trigonal In₂Al₆AsSb₇ (P3m1), Sn dopant on a Sb site (site 6 of 7), 1 in 28; DFT-HSE06; computed largest E_g near the Fermi energy: 0.518 eV; computed HOMO-LUMO energy gap ΔE_HL: 0.000 eV
orthorhombic Ca₂Zn₃Ge (Pmc2₁), (110) surface plane, 3.8 Å film; DFT-HSE06 (remark: doubtful: it includes the strain energy of another functional's geometry); surface energy per unit area: 1.06 J m-2
monoclinic Cd₂HgSe₂Te (Cm), P dopant on a Se site (site 3 of 4), 1 in 12; PET-OMat-S (machine-learned potential); ΔE_sub: 1.37 eV
orthorhombic Ti₆CrGa₅ (Immm), (001) surface plane, 12.0 Å film; DFT-r2SCAN; DOS near E_F (about ±0.2 eV): 0.975 states/eV per atom
Pt3Sn4 (C2/m); optB88-vdW; DOS near E_F (about ±0.2 eV): 0.323 states/eV per atom
tetragonal RuCuAl₄ (P4/mmm); PET-OMAD-S (machine-learned potential); bulk modulus B_0: 104 GPa
cubic WMnFeAl (F4̄3m), (110) surface plane, 6.2 Å film; DFT-HSE06; computed E_g: 0.00 eV
trigonal Nb₁₀Sn₇ (P3̄1m), neutral Nb interstitial, 34-atom cell, Sn-rich; r²SCAN+rVV10; ΔE_f: 0.53 eV
trigonal Pt₂In₃ (P3̄m1), Mg dopant on an In site (6-fold site), 1 in 18; r²SCAN-L; DOS near E_F (about ±0.4 eV): 0.245 states/eV per atom
ordered GaP₀.₅As₀.₅, slab cut parallel to the (110) plane, about 10 Å thick, with Sb for the outermost As; DFT-HSE06; computed E_g: 1.19 eV
Pb3Sn2Se2Te3 (C2/m), (100) surface, 6.4 Å film; DFT-r2SCAN; average nearest-neighbor distance: 2.916 Å; film thickness measured between the outermost atomic centers: 5.501 Å; smallest interatomic separation: 2.871 Å
cubic La₅Ru₃Al₂ (I2₁3), Fe dopant on a Ru site, 1 in 12; DFT-PBEsol (remark: doubtful: the moment doesn't fit the electron count, so bands are partly filled on this k-mesh); cell spin magnetic moment: 0.744 Bohr magnetons; maximum local spin moment: 0.038 Bohr magnetons
InPbClI2 (Cmcm); DFT-PBEsol; average electron effective mass: 0.40 m_0
Ta3W2Mo2P7 (P3m1), Ti substituting for W (site 1 of 2), 1 in 6; DFT-PBEsol; DOS near E_F (about ±0.4 eV): 0.361 states/eV per atom
monoclinic MnCu₂O₅ (C2/m), neutral antisite Cu on the Mn sublattice, 32-atom cell; r²SCAN+rVV10; DOS near E_F (about ±0.4 eV): 0.517 states/eV per atom
Mg2ZrO4 (C2/m); DFT-r2SCAN; cell volume per atom: 12.9 Å³ per atom
MoCoNi2Si5 (I-4m2), (100) surface, 7.5 Å film; vdW-DF2 (remark: doubtful: it includes the strain energy of another functional's geometry); surface energy per unit area: 1.10 J m-2
orthorhombic HfCoSi (Pnma), (001) surface plane, 7.0 Å film; DFT (LDA) (remark: doubtful: it includes the strain energy of another functional's geometry); surface energy per unit area: 3.02 J m-2
ST12 germanium, substitutional Ni impurity (site 1 of 2), 1 in 48; r²SCAN+rVV10 (remark: doubtful); ΔE_sub: 1.59 eV
Ti2Pt2Cu2InAl (P-4m2), neutral Cu vacancy, 32-atom cell, from the pure elements; DFT-r2SCAN; ΔE_f: 0.03 eV
monoclinic Al₆NP₃As₂ (Pm); WC (remark: doubtful: the gap is so narrow that the bands may be crossed or inverted); computed E_g: 0.08 eV
orthorhombic KLi₂Sb (Pmmn), (100) surface plane, 14.2 Å film; DFT-PBEsol; surface energy per unit area: 0.53 J m-2
tetragonal caesium tetrachloropalladate(II) (P4/mmm); DFT-HSE06; unit cell dimension a: 7.605 Å; cell length c: 4.694 Å [lab value: a = 7.41, c = 4.676 Å (X-ray powder diffraction)]
BaCuO6I (P312); DFT-PBEsol; maximum local spin moment: 0.905 Bohr magnetons
fergusonite lutetium orthoniobate, Br dopant on an O site (4-fold site), 1 in 16; rev-vdW-DF2; cell spin magnetic moment: 1 Bohr magnetons; maximum local spin moment: 0.679 Bohr magnetons
tetragonal Mn₄FeAl₅ (P4/mmm), (110) surface plane, 7.9 Å film; DFT-PBEsol; DOS near E_F (about ±0.2 eV): 0.854 states/eV per atom; spin polarisation near the Fermi level: -18.65 %; maximum local spin moment: 2.842 Bohr magnetons
MAX-phase Zr₂InN, Sn dopant on an In site, 1 in 8; HSEsol; DOS near E_F (about ±0.4 eV): 0.316 states/eV per atom
NbNi (P4/mmm); DFT-PBEsol (remark: without LO-TO splitting); highest Γ-point phonon frequency: 240 1/cm
monoclinic CsRbO₂Cl (Cm); MACE-MPA-0 (machine-learned potential); VRH shear modulus G: 6.75 GPa; aggregate Young's modulus Y (VRH): 17.67 GPa; Poisson's ratio from the Hill-averaged bulk and shear moduli: 0.309; longitudinal acoustic velocity (polycrystalline average): 2.831 km s⁻¹; isotropic aggregate V_S: 1.489 km s⁻¹; Debye characteristic temperature from elastic data: 157.5 K
sodium metagallate, slab cut parallel to the (010) plane, about 7 Å thick, with Ag for the outermost Na; DFT-PBEsol; average nearest-neighbor distance: 1.899 Å; height difference Δz between the highest and lowest atoms: 5.981 Å; first-neighbor distance from a substitutional site to the film's host atoms: 2.188 Å
tetragonal FeRh₄ (I4/mmm); HSEsol (remark: not the ground state); DOS near E_F (about ±0.2 eV): 0.678 states/eV per atom; spin polarisation near the Fermi level: -12.77 %; maximum local spin moment: 3.606 Bohr magnetons
CaZn2GaAl (Imm2), (100) surface, 12.2 Å film; optB86b-vdW; work function Φ: 4.08 eV